Experimentally, AlAs (F-43m) has a volume of 22.67 Å³/atom (diffraction). With AM05, we obtain for zinc-blende AlAs (F-43m) a cell volume per atom of 23.0 Å³/atom.

Calculations on Cd₂SnZnO₄ (Imm2) with PBEsol yield a cell volume per atom of 16.1 Å³/atom.

Calculations on cubic CaVO₃ with MACE-MPA-0 (machine-learned potential) yield a cell volume per atom of 11.5 Å³/atom.

With MS-PBEl, we obtain for Mn₂C (Pnnm) (remark: doubtful) a cell volume per atom of 10.3 Å³/atom.